Computed values

- 2H-WSe2 (No. 194), iron incorporated on the tungsten sublattice (Fe(W)), biaxial ε∥ = +4.5% on (0001), 12.5% Fe: rev-vdW-DF2 lattice parameter a 3.428 Å, lattice constant c 12.75 Å, average bond length at the dopant site (6 nearest neighbors) 2.482 Å, volume change per atom -0.964 %
- monoclinic Au4Cu (No. 12), (001) facet, d_slab = 11.7 Å: DFT-PBE N(E) within ~0.2 eV of EF 0.311 states/eV per atom
- SnHfGe2 (R3m), Ga substituting for Hf, 1 in 7: DFT-PBE lattice parameter a 4.298 Å, lattice constant c 21.77 Å, average bond length at the dopant site (4 nearest neighbors) 2.538 Å, volume change per atom -1.619 %
- BaZrTe6 (Amm2), sheet, 2 layers: DFT (LDA) N(E) within ~0.2 eV of EF 0.406 states/eV per atom
- cubic YP (No. 225): DFT-PBEsol atomic volume 22.0 Å³/atom; vs experiment: volume 22.69 Å³/atom (diffraction)
- orthorhombic HfZrTi3N5 (No. 44): DFT-PBEsol calculated density 7.786 g cm⁻³, mean nearest-neighbor separation 2.150 Å, lattice parameter a 3.074 Å, b-axis length 4.357 Å, lattice constant c 15.39 Å, mean interatomic distance between zirconium and its 6 nearest neighbouring atoms 2.208 Å
- trigonal MgZnSSe (No. 156), (11-20) facet, d_slab = 10.1 Å: SCAN (remark: doubtful: it includes the strain energy of another functional's geometry) specific surface energy 0.52 J/m^2
- trigonal Al2NP (No. 156), (11-20) facet, d_slab = 5.2 Å: HSEsol calculated VBM–CBM gap 2.23 eV
- rhombohedral In2CTe (No. 160), neutral vacant tellurium site (Va(Te)), 28-atom supercell, referenced to the pure elements: DFT-PBE defect formation enthalpy ΔHf 0.73 eV
- orthorhombic Ga2BAs3 (No. 44), (100) facet, d_slab = 5.7 Å: DFT-PBE conduction band minimum below the vacuum level 4.78 eV
- 4H-Ge, neutral vacancy (Va(Ge)) (site 2 of 2), 72-atom supercell: DFT-PBEsol average outward breathing displacement of the defect's nearest neighbours -0.429 Å, greatest distance moved by any host atom 0.490 Å
- orthorhombic Zr4CN3 (No. 65): PET-OMAD-S (machine-learned potential) formation enthalpy -1.75 eV per atom